Simulation summary

Calculations on AgZn3 (Pmmn) with r²SCAN yield an average volume per atom of 14.8 Å³/atom.
With r²SCAN, we obtain for ZrTi2Ni4As4 (Pm) an average volume per atom of 15.1 Å³/atom.
Calculations on ThCo (Cmcm) with r²SCAN yield an average volume per atom of 20.4 Å³/atom. When it is measured, the volume is 21.16 Å³/atom (diffraction).
With r2SCAN+rVV10, we obtain for RhSb3Sr3 (C2/m) an average volume per atom of 30.2 Å³/atom.
Calculations on C14H14CdN6O3S2 (C2/c) with r2SCAN+rVV10 yield an average volume per atom of 10.8 Å³/atom.
Calculations on BeCaN4Pu2 (Cmcm) with r²SCAN yield an average volume per atom of 13.6 Å³/atom.
With r²SCAN, we obtain for AcBaN4Np (I4mm) an average volume per atom of 17.6 Å³/atom.
With r²SCAN, we obtain for AlPt5Sc (P4/mmm) an average volume per atom of 16.0 Å³/atom.